Computed values

Calculations on cubic bismuth trioxide (Bi2O3) [No. 227] with hybrid DFT (HSE06) yield a computed Eg of 3.92 eV. In experiments on Bi2O3 (α), the band gap is 2.85 eV (indirect).

With G0W0 from r²SCAN (with r²SCAN's spin-orbit coupling added), we obtain for Bi3SbS6 [P21/m] a computed lowest direct energy gap at the G0W0 level including spin–orbit interaction of 1.38 eV and a computed Eg,dir − Eg (G0W0+SOC) of 0.10 eV.

Calculations on Fe2AlB2 [P4/mbm] with DFT (r2SCAN) yield a V/N of 8.8 Å3/atom. In experiments on Fe2AlB2 (Cmmm), the volume is 9.28 Å³/atom (diffraction).

Calculations on tetragonal HfMoTaTl [No. 139] with DFT (PBEsol) yield a heat of formation of -0.03 eV per atom.

With DFT (r2SCAN), we obtain for rhombohedral Co3SSe [No. 146] a modulus of rigidity of 40 GPa and a Young's modulus E of 102 GPa.

Calculations on orthorhombic YSGG (Y3Sc2Ga3O12) [No. 73] with DFT (r2SCAN) yield a theoretical density of 5.18 g/cm^3, a formation energy ΔEcp relative to the most competing phases of 58 meV atom⁻¹ and a crystal binding energy relative to isolated atoms of 6.35 eV per atom. Experiment gives Y3Sc2Ga3O12 (garnet, Ia-3d) a density of 5.2 g/cm³ (single crystal, undoped).

With r²SCAN+rVV10, we obtain for a neutral Te vacancy in KBiTeS [F-43m] a total magnetic moment change ΔM upon vacancy formation of 0.00 μB.

With DFT (r2SCAN), we obtain for H(i) in trigonal La3Ni4Sm [No. 156] (remark: 4f moments left out) a H–host binding energy for a single guest atom of 0.98 eV, a volume occupied by a single inserted H atom of -0.1 Å^3 and a difference in total cell magnetic moment (with minus without one interstitial H atom) of 0.05 μB.

With DFT (r2SCAN), we obtain for monoclinic AlBr6Cl2Pa [No. 5] a heat of formation of -1.58 eV per atom.

Calculations on orthorhombic bismuth monoselenide (BiSe) [No. 63] with r²SCAN+rVV10 yield a heat of formation of -0.19 eV per atom. Experimentally, BiSe (P-3m1) has a formation enthalpy of -48.1 kJ/mol (298.15 K, direct synthesis calorimetry).

Calculations on orthorhombic Ba5KNb8O26Rb [No. 44] with DFT (r2SCAN) yield a magnetic moment of 0.00 μB per atom.

Calculations on the (001) surface of monoclinic CoHf2Te2 [No. 12] with r²SCAN+rVV10 yield a specific surface energy of 0.22 J m⁻².

Calculations on cubic GaSi23 [No. 223] with DFT (r2SCAN) yield a heat of formation of 0.13 eV per atom.

With DFT (r2SCAN), we obtain for cubic GaLa3O [No. 221] a heat of formation of -1.52 eV per atom.

Calculations on triclinic Pd30Rh6Te23 [No. 1] with DFT (r2SCAN) yield a Young's modulus E of 77 GPa.

Calculations on the (10-12) surface of hexagonal Pt2Re [No. 194] with DFT (r2SCAN) yield a specific surface energy of 2.23 J m⁻².